1. rock-salt indium monoselenide (space group Fm-3m, #225): LDA N(E) within ~0.2 eV of E_F 0.460 states/eV per atom, average electron speed at the Fermi level 9.185 10⁵ m/s, Hill shear modulus 18.82 GPa, Hill Young's modulus E_H 51.48 GPa, elastic tensor component C11 98.56 GPa, elastic tensor component C12 47.92 GPa
2. La2CoO4 (space group I4/mmm, #139), -1.2% equibiaxial strain in (001): GGA-PBEsol N(E) within ~0.2 eV of E_F 0.360 states/eV per atom, spin polarization near the Fermi level -69.19 %, largest on-site spin moment 1.234 Bohr magnetons, strain energy 3.034 meV/atom, mean biaxial stress (tension positive) -3.537 GPa [lab value: unstrained La2CoO4 (Cmce): ordered moment = 2.9 μB (for Co)]
3. ReSSe (space group P-6m2, #187): r²SCAN N(E) within ~0.2 eV of E_F 0.826 states/eV per atom
4. LaBi3 (space group Pm-3m, #221): PBE+D3 N(E) within ~0.2 eV of E_F 0.559 states/eV per atom, Hill shear modulus 9.37 GPa, Hill Young's modulus E_H 26.56 GPa, elastic tensor component C11 56.10 GPa, elastic tensor component C12 52.77 GPa, elastic tensor component C44 23.84 GPa
5. blue gold (AuIn2): GGA-PBE N(E) within ~0.2 eV of E_F 0.351 states/eV per atom, average electron speed at the Fermi level 11.45 10⁵ m/s
6. Ag (space group Im-3m): LDA (remark: doubtful) N(E) within ~0.2 eV of E_F 0.271 states/eV per atom
7. HFeSe2 (space group Pnnm, #58), +4.5% equibiaxial strain in (100): GGA-PBEsol N(E) within ~0.2 eV of E_F 0.411 states/eV per atom, spin polarization near the Fermi level 22.96 %, largest on-site spin moment 0.846 Bohr magnetons
8. NaCl-type yttrium monoselenide, at 0.5 GPa: GGA-PBEsol N(E) within ~0.2 eV of E_F 0.491 states/eV per atom, average electron speed at the Fermi level 8.552 10⁵ m/s, T_m 2330 K [lab value: YSe (Fm-3m) at ambient pressure: melting point = 2380 K (polycrystal, visual polythermal analysis)]
9. cubic lutetium dihydride: GGA-PBE N(E) within ~0.2 eV of E_F 0.189 states/eV per atom, average electron speed at the Fermi level 7.295 10⁵ m/s
10. SnWSe4, sheet: r²SCAN+rVV10 N(E) within ~0.2 eV of E_F 0.291 states/eV per atom
11. TiSnS2Se2 (space group C2/m), +3% uniaxial strain along [010], other dimensions held: PBE+D3(BJ) N(E) within ~0.2 eV of E_F 0.265 states/eV per atom, strain energy 6.317 meV/atom, uniaxial tensile stress (negative in compression) 3.150 GPa
12. CsBaSb4 (space group Pm, #6), +1% equibiaxial strain in (100): revPBE+D3(BJ) N(E) within ~0.2 eV of E_F 0.292 states/eV per atom, strain energy 0.856 meV/atom, mean biaxial stress (tension positive) 0.326 GPa
13. AgCu2Pt (space group F-43m), at 6 GPa: GGA-PBEsol N(E) within ~0.2 eV of E_F 0.304 states/eV per atom, average electron speed at the Fermi level 8.215 10⁵ m/s
14. Bi2TeI2, sheet: PW91 N(E) within ~0.2 eV of E_F 0.569 states/eV per atom
15. indium antimonide (space group P4/mmm, #123): GGA-PBE N(E) within ~0.2 eV of E_F 0.544 states/eV per atom, average electron speed at the Fermi level 10.79 10⁵ m/s
16. KCd4As3 (space group R-3m, #166): GGA-PBEsol N(E) within ~0.2 eV of E_F 0.041 states/eV per atom
17. TaGaSi (space group P3212, #153): r²SCAN N(E) within ~0.2 eV of E_F 0.353 states/eV per atom
18. Ni2PtPd (space group Pmmm, #47): GGA-PBE N(E) within ~0.2 eV of E_F 1.517 states/eV per atom, spin polarization near the Fermi level -65.79 %, largest on-site spin moment 0.762 Bohr magnetons
19. TiNbAlC (space group P-3m1, #164), uniaxial strain ∥ [0001]: +3.6%: GGA-PBEsol N(E) within ~0.2 eV of E_F 0.306 states/eV per atom
20. PdAuAg6 (space group P4/mmm), -2.4% biaxial strain in the (001) plane: LAK N(E) within ~0.2 eV of E_F 0.230 states/eV per atom
21. LaZn2Pt3 (space group Cmmm, #65): revPBE (remark: doubtful: the k-mesh, or the interpolation on it, may be too coarse) N(E) within ~0.2 eV of E_F 0.527 states/eV per atom
22. Ti3CoPd2Ge3 (space group Amm2, #38), uniaxial strain ∥ [100]: +1%: GGA-PBE N(E) within ~0.2 eV of E_F 0.793 states/eV per atom, strain energy 0.657 meV/atom, uniaxial tensile stress (negative in compression) 1.081 GPa
23. Ge8SiC (space group Imm2, #44), +1.12% [100]/[010] shear strain: LDA N(E) within ~0.2 eV of E_F 0.102 states/eV per atom
24. Al2B2N3P (space group Pmm2, #25): GGA-PBE N(E) within ~0.2 eV of E_F 0.171 states/eV per atom
25. Ru3Ni2 (space group Immm, #71): PW91 N(E) within ~0.2 eV of E_F 1.400 states/eV per atom
26. SrInSi2 (space group P4/mmm), at 0.5 GPa: GGA-PBE N(E) within ~0.2 eV of E_F 0.438 states/eV per atom
27. ordered In0.5Ga0.5AlSe3 (space group P-3m1, #164), +3% equibiaxial strain in (10-10): PBE+D3(BJ) N(E) within ~0.2 eV of E_F 0.379 states/eV per atom, strain energy 6.605 meV/atom, mean biaxial stress (tension positive) 1.669 GPa
28. L12 ScAl3 (space group Pm-3m): r²SCAN N(E) within ~0.2 eV of E_F 0.290 states/eV per atom, average electron speed at the Fermi level 8.247 10⁵ m/s, Hill shear modulus 78.13 GPa, Hill Young's modulus E_H 183.7 GPa, elastic tensor component C11 194.0 GPa, elastic tensor component C12 44.42 GPa [lab value: shear modulus = 68 GPa, Young's modulus = 166 GPa (295 K)]
29. LaNiGa2 (space group Cmmm, #65): LAK N(E) within ~0.2 eV of E_F 0.626 states/eV per atom
30. indium suboxide (space group Pn-3m, #224): PBE+U N(E) within ~0.2 eV of E_F 0.546 states/eV per atom, elastic tensor component C11 57.87 GPa, elastic tensor component C12 36.16 GPa, elastic tensor component C44 -10.92 GPa
31. Ti2W3 (space group Fmmm, #69), -1.5% equibiaxial strain in (010): r²SCAN N(E) within ~0.2 eV of E_F 1.036 states/eV per atom, strain energy 8.047 meV/atom, mean biaxial stress (tension positive) -5.483 GPa
32. BaGeCO (space group P3m1, #156): r²SCAN N(E) within ~0.2 eV of E_F 0.871 states/eV per atom, average electron speed at the Fermi level 2.332 10⁵ m/s